Computed values

Crystal & Symmetry & System & lab value & Method & Result \\
\hline
L10 GaTi & - & ε_[001] = +2.4%, uniaxial & - & r²SCAN & lowest optical phonon frequency at Γ (imaginary shown as negative) 193.6 cm-1 \\
triclinic Al$_{2}$Ge$_{3}$Li$_{2}$O$_{12}$Si & P1 & uniaxial strain ∥ [100]: +1.6%, transverse dimensions constant & - & GGA-PBE & E(ε) − E(0) 1.602 meV atom⁻¹; uniaxial tensile stress (negative in compression) 3.365 GPa \\
β-MnNi & - & - & volume 13.23 Å³/atom (diffraction) & RPBE & atomic volume 13 Å3/atom \\
orthorhombic PtSi$_{4}$Ti & F222 & under 20 GPa & - & GGA-PBE & atomic volume 13 Å3/atom \\